First-principles data

Hf8N5 (space group P-4m2) was studied in PET-OMat-S (machine-learned potential), where its elastic constant C44 equals 91.91 GPa, its Poisson's ratio (Hill average) equals 0.288, its longitudinal speed of sound in a polycrystal equals 4.931 km/s, its transverse speed of sound in a polycrystal equals 2.688 km/s and its elastic Debye temperature equals 367.3 K. Within revPBE, face-centered cubic Au is found to have an elastic constant C44 of 23.61 GPa, a Poisson's ratio (Hill average) of 0.437, a longitudinal speed of sound in a polycrystal of 2.889 km/s, a transverse speed of sound in a polycrystal of 0.969 km/s and an elastic Debye temperature of 124.5 K. Measurements on it find a C44 of 42 GPa (fcc), a Poisson's ratio of 0.42 (hard drawn), a longitudinal speed of sound of 3281 m/s (fcc, 293 K), a transverse speed of sound of 1.2 km/s (polycrystal, 295 K) and a Debye temperature of 165 K (fcc). Within MACE-MPA-0 (machine-learned potential), NbW4GeSi9 (space group I4mm, tetragonal) is found to have an elastic constant C44 of 163.7 GPa. ordered Ta1.5Nb1.5Si (space group R32, rhombohedral) was studied in MACE-MPA-0 (machine-learned potential), where its elastic constant C44 equals 121.4 GPa. Ru4PtNi3 (space group P4/mmm, tetragonal) was studied in PET-OMat-S (machine-learned potential), where its elastic constant C44 equals 167.9 GPa, its Poisson's ratio (Hill average) equals 0.302, its longitudinal speed of sound in a polycrystal equals 5.666 km/s, its transverse speed of sound in a polycrystal equals 3.016 km/s and its elastic Debye temperature equals 427.3 K. WC-type WN was studied in MACE-MPA-0 (machine-learned potential), where its elastic constant C44 equals 190.2 GPa. Within DFT (PBEsol), BaSrBiCl (space group P4/mmm, tetragonal) is found to have an elastic constant C44 of 9.29 GPa, a Poisson's ratio (Hill average) of 0.266, a longitudinal speed of sound in a polycrystal of 3.069 km/s, a transverse speed of sound in a polycrystal of 1.734 km/s and an elastic Debye temperature of 172.9 K. MgZn4CuO6 (space group P3m1, trigonal) was studied in MACE-MPA-0 (machine-learned potential), where its elastic constant C44 equals 29.53 GPa.